First-principles data

Calculations on Ba2TlPCl2 (P-6m2) (+4.5% biaxial strain in the (0001) plane, other dimensions held) with HSE06@PBE yield a calculated lowest direct bandgap of 1.090 eV.
With PBEsol, we obtain for Cs2Rh2NiS4 (Cmme) (-0.8% biaxial strain in the (001) plane) a calculated lowest direct bandgap of 0.282 eV.
With r2SCAN0, we obtain for cesium potassium sodium arsenide (CsKNaAs) (P-3m1) a calculated lowest direct bandgap of 1.713 eV.
When GaTe0.5Se0.5 (alloy, monoclinic, C2/m) is measured, the band gap is 1.8 eV (nanostructure, photoluminescence). Calculations on Ga2TeSe (P63mc) (-0.8% biaxial strain in the (0001) plane) with HSE06@PBE yield a calculated lowest direct bandgap of 1.250 eV.